With MS2, we obtain for BaV6O11 [P63/mmc] a net spin moment of 0.56 Bohr magnetons per atom.
In the lab, CeB6 (Pm-3m) shows a formation enthalpy of -351.46 kJ/mol, or -0.52038 eV/atom (298 K). Calculations on cubic CeB6 [Pm-3m, #221] with optB88-vdW yield a formation energy per atom of -0.53 eV/atom.
Experimentally, GeTe (R3m) has a band gap of 0.6 eV (distorted rock salt). Calculations on alpha-GeTe [R3m] with r²SCANh yield a computed E_gap of 0.84 eV.
With LAK, we obtain for Laves phase CsBi2 [Fd-3m, #227] a volume of 41.9 Å3/atom.
As measured, CoAs3 (Im-3) has a band gap of 0.25 eV (skutterudite, approximate). Calculations on skutterudite CoAs3 (r2SCAN-optimized structure) with HISS yield a computed smallest valence-to-conduction band separation at the same k-point of 0.99 eV.
Calculations on cubic GaNb4S8 [F-43m, #216] with LDA yield a formation energy per atom of -1.13 eV/atom.
Calculations on Ti2SnC MAX phase with OFR2 yield a formation energy per atom of -0.82 eV/atom.
With SCAN, we obtain for MnB4 [P21/c] (remark: in its own antiferromagnetic order) a net spin moment of 0.00 Bohr magnetons per atom.
Measurements on LaAu2Ge2 (I4/mmm) find a = 4.422, c = 10.45 Å (ThCr2Si2-type tetragonal, 300 K, powder XRD). With B3LYP, we obtain for tetragonal LaAu2Ge2 [I4/mmm, #139] a lattice constant a of 4.614 Å and a lattice parameter c of 10.451 Å.
In the lab, Li(H2SeO3)(HSeO3) (Pc) shows an optical gap of 4.9 eV (single crystal, 293 K, optical absorption edge). Calculations on monoclinic Li(H2SeO3)(HSeO3) [Pc, #7] with HSE06+D3 yield a computed E_gap of 5.99 eV.
When ZrO2 (P21/c) is measured, the shear modulus is 97 GPa (monoclinic, polycrystal, extrapolated to zero porosity), the Young's modulus is 240 GPa (monoclinic, ceramic) and the Poisson's ratio is 0.3 (monoclinic, ceramic). Calculations on monoclinic ZrO2 [P21/c, #14] with r²SCAN0 yield a G_iso of 98.4 GPa, a polycrystalline Young's modulus E of 254 GPa, a Poisson's ratio (polycrystalline average) of 0.291, a C11 of 344 GPa, a C12 of 190 GPa and a C13 of 92.3 GPa.
With r²SCANh, we obtain for cubic EuB6 [Pm-3m, #221] a spin moment per Eu atom of 6.83 Bohr magnetons.